DFT results

Formula  Symmetry  System  measured  Method  Remark  Result
monoclinic Mg3As2O8  P21/c, monoclinic  -  Mg3As2O8 (phase not stated): formation enthalpy -2.377 eV/atom (single crystal)  PBE+D3(BJ)  -  formation energy per atom -1.91 eV atom⁻¹
monoclinic ZrMo5N6  C2/m, monoclinic  biaxially strained by +3% in the (010) plane  -  PET-OMAD-S (machine-learned potential)  -  V/N 10.5 Å³/atom
rhombohedral Sb  -  -  volume 30.21 Å³/atom (299 K, diffraction)  CHGNet 0.3.0 (machine-learned potential)  doubtful: it relaxed to a cell whose proportions differ from the given one's by over 8%  V/N 30.7 Å³/atom
monoclinic NiPS3  C2/m, monoclinic  biaxially strained by +0.5% in the (001) plane  NiPS3 (C2/m): a = 5.808, b = 10.095, c = 6.63 Å (powder X-ray diffraction, on the paper's own axes)  PBE+D3(BJ)  -  lattice parameter along the a axis 5.777 Å; unit-cell edge length b 10.01 Å; lattice parameter c 6.436 Å; theoretical density 3.471 g cm⁻³; mean distance to the closest neighbouring atom 2.116 Å; min. Ni–1NN distance 2.411 Å